* zinc silicon nitride (space group R3m), external pressure of 3 GPa: DFT-PBEsol theoretical band-gap energy 0.76 eV
* rutile iridium oxide: optB88-vdW density of states within about 0.2 eV of the Fermi energy 0.521 states/eV per atom
* tellurium (space group P3_121), applied [0001]–[1-100] shear of +1.5%: DFT-r2SCAN E(ε) − E(0) 0.606 meV per atom, stress in shear 0.350 GPa
* Sr2TiGeO6 (space group Fm-3m): DFT-PBEsol lowest ω_opt(Γ) (< 0 if imaginary) 35.61 cm-1, ⟨ε∞⟩ 5.184, isotropic average of the lattice thermal conductivity tensor at 300 K 7.768 W/m-K, isotropic average of the lattice thermal conductivity tensor at 300 K in the absence of isotopic disorder 7.816 W/m-K, directionally averaged long-wavelength refractive index 2.277, linear birefringence (e-ray index minus o-ray index) 0.000
* Ta4CN (space group C2/m): HISS density of states within about 0.2 eV of the Fermi energy 0.325 states/eV per atom
* InAl3P3Sb (space group Pmm2), -1.5% isotropic strain within the (001) plane: DFT-HSE06 lowest ω_opt(Γ) (< 0 if imaginary) 65.66 cm-1
* Cs2AsOF5 (space group I4mm): DFT-PBEsol static εr 5.9
* ottemannite (tin sesquisulfide), uniaxially strained by +1.5% along [010], zero transverse strain: DFT-HSE06 theoretical minimum vertical band gap 1.681 eV, E(ε) − E(0) 1.476 meV per atom, σ_uniaxial (tensile > 0) 1.228 GPa
* HfMoB4 (space group P6/mmm): DFT-PBEsol formation energy -0.71 eV/atom
* NiSn2 (space group R-3m), same cell size and shape as AuSn2: r²SCAN-L (remark: doubtful) Fermi velocity averaged over the Fermi surface 7.346 10⁵ m/s
* CaPdAl6 (space group P4/mmm): vdW-DF-cx formation energy -0.38 eV/atom
* Ru2NiPdP2 (space group P-4m2): DFT (LDA) (remark: doubtful) density of states within about 0.4 eV of the Fermi energy 0.513 states/eV per atom
* CoIr2 (space group P-3m1): DFT-HSE06 net magnetization 0.63 μB/atom
* β-Ge3N4 (space group P63/m): DFT-HSE06 volume 12.3 Å3/atom
* CoC2N2S2 (space group C2/m), external pressure of 1.5 GPa: rVV10 theoretical band-gap energy 0.00 eV; vs measured: CoC2N2S2 (C2/m) at ambient pressure: band gap 3.2 eV (powder, diffuse reflectance)
* HfLiNi (space group I4mm): PET-OMat-S (machine-learned potential) (remark: without LO-TO splitting) highest Γ-point phonon frequency 499 cm-1
* Ag2MnInO4 (space group C2/m): PBEsol+DMFT long-time d-shell moment in the paramagnet (maximum over sites) 3.916 μB, instantaneous d-shell moment (maximum over sites) 3.990 μB
* MgTaF6 (space group Fm-3m): PET-OMat-S (machine-learned potential) lowest ω_opt(Γ) (< 0 if imaginary) -30.96 cm-1
* copper selenophosphate (space group I-42m): DFT-PBEsol (remark: without LO-TO splitting) highest Γ-point phonon frequency 350 cm-1
* tin dioxide (space group C2/m): HSE06+BSE refractive index at 589 nm including excitonic effects 2.013; vs measured: SnO2 (P42/mnm): refractive index 2 (mean index)
* Sr3ZnN2O (space group P4/mmm): MACE-MPA-0+D3(BJ) (machine-learned potential) volume 18.0 Å3/atom
* K2CdTe2 (space group Ibam): DFT-PBEsol orientationally averaged effective hole mass (harmonic average) 0.667 mₑ, polycrystalline shear modulus in the Voigt-Reuss-Hill approximation 6.37 GPa, isotropic Young's modulus in the Voigt–Reuss–Hill (VRH) scheme 16.99 GPa, νH 0.335, polycrystalline P-wave velocity 2.541 km s⁻¹
* BaHgAsH (space group P4/nmm), -1.5% (001) biaxial strain, out-of-plane dimension fixed: PET-MAD-S 1.6 (machine-learned potential) lowest ω_opt(Γ) (< 0 if imaginary) 41.78 cm-1
* BaNb2F6 (space group P-31m): DFT-r2SCAN (remark: doubtful: the gap is so narrow that the bands may be crossed or inverted) theoretical band-gap energy 0.11 eV